| Crystal | Symmetry | Case | Functional | Remark | Result | observed |
|---|---|---|---|---|---|---|
| CaO4Ru | I4_1/amd | - | DFT-HSE06 | - | calculated largest spacing between adjacent energy levels near the Fermi level 2.443 eV; calculated E_LUMO − E_HOMO 2.443 eV; largest atomic spin magnetic moment 0.927 Bohr magnetons | - |
| In2Ga2P3As | Cm | Pb substituting for In (next to 4 P), 1 in 8 | DFT-HSE06 | - | calculated largest spacing between adjacent energy levels near the Fermi level 0.517 eV; calculated E_LUMO − E_HOMO 0.000 eV | - |
| K2NiF4-type Ba2O4Zr | - | Si_O (next to 1 Zr), 1-in-20 replacement | B3LYP | - | calculated largest spacing between adjacent energy levels near the Fermi level 1.751 eV; calculated E_LUMO − E_HOMO 0.000 eV; M_tot per cell 2 Bohr magnetons; largest atomic spin magnetic moment 0.974 Bohr magnetons | - |
| MgZn3S4 | Pmm2 | - | DFT-HSE06 | - | calculated largest spacing between adjacent energy levels near the Fermi level 3.593 eV; calculated E_LUMO − E_HOMO 3.593 eV | Zn0.75Mg0.25S (alloy, P63mc): band gap 3.95 eV (film, 300 K, optical transmission) |
| ordered WSe1.5Te0.5 | P-6m2 | As_Se (site 3 of 3), 1-in-18 replacement | HSE06+D3(BJ) | doubtful | calculated largest spacing between adjacent energy levels near the Fermi level 0.769 eV | - |
| I4InK2Na | P2/m | Br_I (next to 1 In, 3 K and 2 Na), doped with 6.25% bromine | DFT-PBEsol | - | calculated largest spacing between adjacent energy levels near the Fermi level 2.592 eV; calculated E_LUMO − E_HOMO 2.592 eV | - |
| Bi4O12Si3 | I-43d | Cu_Bi, 1-in-8 replacement | r2SCAN+rVV10 | - | calculated largest spacing between adjacent energy levels near the Fermi level 4.103 eV; calculated E_LUMO − E_HOMO 0.306 eV | undoped Bi4O12Si3 (I-43d): optical gap 4.35 eV (single crystal, transmission cut-off wavelength) |
| YAP (AlO3Y) | - | Hg_Al, 1-in-8 replacement | DFT-HSE06 | - | calculated largest spacing between adjacent energy levels near the Fermi level 4.349 eV; calculated E_LUMO − E_HOMO 1.420 eV; M_tot per cell 1 Bohr magnetons; largest atomic spin magnetic moment 0.285 Bohr magnetons | - |
| O2Si | P1 | Nb_Si (site 2 of 4), doped with 25% niobium | evGW@r2SCAN | doubtful | calculated largest spacing between adjacent energy levels near the Fermi level 5.151 eV | undoped O2Si (phase not stated): band gap 9.0 eV (indirect) |
| ordered In0.5Al0.5N | Cm | - | HSE12 | - | calculated largest spacing between adjacent energy levels near the Fermi level 2.866 eV; calculated E_LUMO − E_HOMO 2.866 eV | In0.5Al0.5N (alloy, wurtzite, P63mc): optical gap 2.56 eV (film, sputtered on sapphire, degenerate n-type 10^20-10^21 cm-3, Burstein-Moss shifted) |
| Cs3RbHg2Sn2 | Pm | neutral Sn vacancy (site 2 of 2), 32-atom cell | DFT-HSE06 | - | calculated largest spacing between adjacent energy levels near the Fermi level 0.292 eV; calculated E_LUMO − E_HOMO 0.000 eV | - |
| Al3As4Ga3P2 | Pmm2 | Ge_Ga (next to 3 As and 1 P), 1-in-6 replacement | DFT-HSE06 | - | calculated largest spacing between adjacent energy levels near the Fermi level 1.415 eV; calculated E_LUMO − E_HOMO 0.000 eV | - |